compound; space group; system; method; remark; result; lab value
Au₂NiAg; F4̄3m; -; PBE; -; mean Fermi velocity ⟨v_F⟩ 5.422 10⁵ m/s; -
Ga₄Se₃S; P3m1; -; PBE+D3(BJ); -; "a 3.740 Å; lattice parameter c 15.76 Å; crystal density 4.768 g/cm³; mean NN distance 2.445 Å"; -
Pt₂PdNiSi₄; Pm; -; SCAN; -; theoretical E_gap 0.00 eV; -
MoSeTe; P3̄m1; -; PBE+D3(BJ); -; theoretical smallest direct gap 1.270 eV; -
WMo₃S₃Se₅; P3m1; +3% (0001) biaxial strain; PBE+D3(BJ); -; strain along the (0001) plane normal -1.089 %; -
MgScGaO4; R3m; +4.5% uniaxial strain along [0001]; LDA; -; volume per atom 11.3 Å3/atom; -
rocksalt TiC; -; -; r2SCAN; without LO-TO splitting; highest phonon wavenumber at q = 0 (without LO–TO splitting) 508 cm-1; -
SrCd₂As₂; P3̄m1; -; PBEsol; -; "crystal density 6.109 g/cm³; mean NN distance 2.798 Å; a 4.443 Å; lattice parameter c 7.350 Å; Sr-site bond length averaged over the 6 nearest neighbours 3.151 Å"; a = 4.46, c = 7.42 Å